Simulation summary

* NaMnBi (P4/nmm), +1.5% biaxial strain in the (110) plane, other dimensions held: r2SCAN meta-GGA (remark: doubtful: the result may have an error that comes from the set-up or the analysis) mean electron effective mass 0.12 m_e
* trigonal LiGaSSe (#156): r2SCAN+rVV10 density of states within about 0.2 eV of the Fermi level 0.172 states/eV per atom
* rhombohedral ordered Ga0.5Al0.5N (#160): HSE06@PBE calculated band gap 4.03 eV
* Y2Si2O7 (P21/m), -1% uniaxial strain along [100]: DFT (PBEsol) (remark: doubtful) hole mass (harmonic mean over directions) 4.144 m_e
* tetragonal SiS2: PET-OMat-S (machine-learned potential) lowest optical phonon at the zone centre (negative if imaginary) 107.6 cm⁻¹
* orthorhombic CdFeTi2O6 (#26): r2SCAN meta-GGA net magnetic moment 0.00 μB/atom
* monoclinic RbYAl8 (#12), at the lattice parameters of KYAl8: r2SCAN meta-GGA calculated band gap 0.00 eV
* cubic Li2NaPb (#225): DFT (PBE) volume 21.8 Å³/atom
* monoclinic TaPtTe4 (#10): DFT (PBE) (remark: doubtful: it includes the strain energy of another functional's geometry) formation energy -0.20 eV/atom
* orthorhombic AuAlHf2O6 (#25), at 5 gigapascals: DFT (PBEsol) calculated smallest direct gap 0.798 eV
* AgCuIn4 (I422), +3% uniaxial strain along [001], other dimensions held: r2SCAN meta-GGA mean distance to the nearest neighbour 2.871 Å, shortest distance from Cu to its first shell of neighbours 2.771 Å, longest distance from Cu to its first shell of neighbours 2.921 Å
* cubic CoCuAl4O8 (#216): MACE-MPA-0 (machine-learned potential) lowest optical phonon at the zone centre (negative if imaginary) 146.5 cm⁻¹
* gamma-MgH2 (Pbcn), started as Pbcn: DFT (PBEsol) volume 9.8 Å³/atom; vs measured: MgH2 (P42/mnm): volume = 10.27 Å³/atom (diffraction)
* ZnCo2S4 (Fd-3m), -1.2% biaxial strain in the (110) plane: DFT (PBEsol) energy relative to the unstrained cell 3.229 meV/atom, mean in-plane stress, positive in tension -2.707 GPa
* Mg4Ni6SbO12 (P1): PBE+U formation energy -1.28 eV/atom
* monoclinic Ge4SSeTe2 (#6): DFT-LDA (remark: doubtful: it includes the strain energy of another functional's geometry) formation energy -0.16 eV/atom
* rosiaite-type PbSb2O6, +1.6% (10-10) biaxial strain: DFT (PBEsol) (remark: without LO-TO splitting) highest zone-center phonon frequency 623 cm-1
* SiSn (P3m1): GFN1-xTB (tight binding) volume 27.3 Å³/atom
* Hg4Sn2S5Te (P3m1): DFT (PBE) volume 23.7 Å³/atom
* alpha-quartz SiO2 (#154): r2SCAN meta-GGA (remark: doubtful: it includes the strain energy of another functional's geometry) formation energy -3.06 eV/atom; vs measured: formation enthalpy = -910.94 kJ/mol (alpha, 298 K)
* rhombohedral TiOF (#166), +0.5% (0001) biaxial strain: DFT (PBEsol) strain normal to the (0001) plane -0.728 %
* ε-Fe2N-type W2C: DFT (PBEsol) calculated band gap 0.00 eV; vs measured: W2C (hexagonal): band gap = 0 eV (a metal, no gap)
* rhombohedral FeCoNi6 (#166): MEAM (force field) volume 11.1 Å³/atom
* CaCu5-type SrCu5 (#191), -3% (0001) biaxial strain: LDA (VWN) density of states within about 0.2 eV of the Fermi level 0.461 states/eV per atom
* orthorhombic KLaRu2O6 (#38), +3.6% (001) biaxial strain: r2SCAN meta-GGA volume 12.7 Å³/atom
* Tl2BiAsSnS6 (P3): SevenNet-l3i5 (machine-learned potential) volume 27.9 Å³/atom
* tetragonal Tb2BiO2 (#139), +3% (100) biaxial strain: WC density of states within about 0.2 eV of the Fermi level 2.335 states/eV per atom, spin polarisation near the Fermi level -94.52 %, largest spin moment on one atom 5.827 μB
* rhombohedral Cr2O3 (#167), -2.25% [0001] uniaxial strain, lateral dimensions fixed: DFT-LDA net magnetic moment 0.00 μB/atom
* VRuSi (F-43m): MACE-MPA-0 (machine-learned potential) (remark: without LO-TO splitting) highest zone-center phonon frequency 292 cm-1
* trigonal PbZrN2 (#156): r2SCAN+rVV10 calculated smallest direct gap 1.313 eV
* rhombohedral GaP (#166): DFT (PBE) volume 21.0 Å³/atom; vs measured: GaP (F-43m): volume = 20.24 Å³/atom (diffraction)
* orthorhombic WO2Br2 (#51), +1% strain applied along the [100] axis: rev-vdW-DF2 lattice constant a 7.620 Å, lattice constant b 8.550 Å, lattice constant c 3.862 Å, density 4.959 g/cm³, mean distance to the nearest neighbour 2.091 Å, shortest distance from O to its first shell of neighbours 1.794 Å